1. Fr$_{2}$Rb$_{4}$I$_{5}$Br in C2/m, #12: DFT-HSE06 calculated band gap 4.7 eV
2. In$_{3}$Al$_{3}$P$_{5}$N in P3m1, #156: PET-MAD-S 1.6 (machine-learned potential) (remark: without LO-TO splitting) ω$_{max}$(Γ) 710 cm-1
3. Ca-Au compound Ca$_{4}$Au in Pm-3m, #221: HISS calculated band gap 0.0 eV
4. vanadium phosphide in I4$_{1}$md, #109: DFT-PBEsol V/N 13 Å³ per atom; vs measured: VP (P63/mmc): volume = 13.62 Å³/atom (diffraction)